Simulation summary

Cs2SnBrClI4 in I4mm, +1.5% biaxial strain in the (001) plane | PET-OMat-S+D3(BJ) (machine-learned potential) | strain energy Es 0.887 meV/atom | average in-plane normal stress (+ tensile, − compressive) 0.231 GPa
hafnium titanium oxide Hf3TiO8 in Immm | GGA-PBEsol | orientationally averaged effective hole mass (harmonic average) 1.965 m_e
gallium aluminum antimonide GaAl2Sb3 in I-4m2 | PET-OMAD-S (machine-learned potential) | K0 48 GPa
CuAu-type InGaAs2, at p = 6 GPa | GGA-PBEsol (remark: without LO-TO splitting) | top zone-centre optical mode 272 cm⁻¹
silver lithium niobium oxide AgLiNb2O6 in R3 | GGA-PBEsol | cell volume per atom 11.4 Å³ per atom
niobium pentoxide (Nb2O5) in Pbam, uniaxial strain ε = +0.5% along [010] | r2SCAN meta-GGA | lattice parameter a 5.450 angstrom | c 3.546 angstrom | density 3.676 g cm⁻³ | mean nearest-neighbour distance 1.847 angstrom | shortest bond length from Nb to its first coordination sphere 1.793 angstrom | longest Nb–X distance (X = first-shell neighbor) 2.096 angstrom [experiment: unstrained Nb2O5 (phase not stated): density 4.47 g/cm³ (theoretical (fully dense))]
zinc aluminate spinel in Fd-3m, uniaxial strain ε = +0.75% along [111] | rigid-ion Morse (force field) | strain energy Es 0.530 meV/atom | axial stress under uniaxial loading (tensile positive) 2.430 GPa
wolframite-type nickel tungstate, antiferromagnetic order between adjacent (100) planes | vdW-DF | total magnetic moment per atom 0.00 μ_B/atom
zinc blende silicon carbide, [110] axis strained by +3.6%, remaining dimensions unchanged | r2SCAN meta-GGA | mean nearest-neighbour distance 1.892 angstrom | shortest bond length from Si to its first coordination sphere 1.892 angstrom | longest Si–X distance (X = first-shell neighbor) 1.925 angstrom
Ni-Cu-Al compound NiCuAl2 in P4/mmm, under biaxial strain of +4.5% in the (001) plane | GGA-PBE (remark: without LO-TO splitting) | top zone-centre optical mode 377 cm⁻¹
selenium disulfide (SeS2) in C2 | PET-MAD-S 1.6+D3(BJ) (machine-learned potential) (remark: doubtful: it relaxed to a cell whose proportions differ from the given one's by over 8%) | cell volume per atom 26.2 Å³ per atom
sodium hydroxide (NaOH) in Pbcm | PBE0@PBE | theoretical E_gap 6.05 eV
sodium tin tungsten oxide Na6SnWO8 in P2, under biaxial strain of +2.4% in the (001) plane | GGA-PBEsol | effective mass of electrons 0.74 m_e
scandium indium aluminum nitride Sc3InAl2N6 in C2 | rev-vdW-DF2 | orientationally averaged effective hole mass (harmonic average) 0.527 m_e
tungsten molybdenum sulfide W3MoS8 in P-6m2 | rVV10 | cell volume per atom 18.6 Å³ per atom
demicheleite-(Br) (bismuth sulfobromide), under biaxial strain of +3% in the (100) plane | PBE+D3 | strain energy Es 8.176 meV/atom | average in-plane normal stress (+ tensile, − compressive) 1.429 GPa
gallium aluminum oxide Ga3AlO6 in R3, under biaxial strain of -1% in the (0001) plane | GGA-PBE | effective mass of electrons 0.27 m_e
Fe-Pt-Ni compound Fe2PtNi in I4/mmm | GGA-PBE | density of electronic states g(E) within roughly 0.2 eV on either side of the Fermi level 0.625 states/eV per atom | mean carrier speed at the Fermi energy 4.353 10⁵ m/s | spin polarisation of the electronic states near the Fermi level -47.24 % | largest atomic spin magnetic moment 2.789 Bohr magnetons
Ca-Ga compound CaGa2 in Fd-3m | SCAN | formation energy from the elements -0.51 eV per atom [experiment: CaGa2 (P63/mmc): formation enthalpy -116 kJ/mol (give or take 0.05, at 298 K, by liquid-gallium solution calorimetry)]
europium zinc silicide Eu3Zn4Si4 in Immm | PBE+U | total magnetic moment per atom 1.96 μ_B/atom
Hg-Pb-Sn compound HgPb2Sn in Cm | r2SCAN meta-GGA | cell volume per atom 28.7 Å³ per atom
zinc-blende InAs in F-43m | r2SCAN meta-GGA | cell volume per atom 28.5 Å³ per atom [experiment: volume 27.79 Å³/atom (diffraction)]
GaVCSn in P3m1 | GGA-PBE | lattice parameter a 3.298 angstrom | c 7.349 angstrom | density 6.031 g cm⁻³ | mean nearest-neighbour distance 2.100 angstrom
Na3SI in Pm-3m, started as Pm-3m | PET-OMat-S (machine-learned potential) | formation energy from the elements -1.16 eV per atom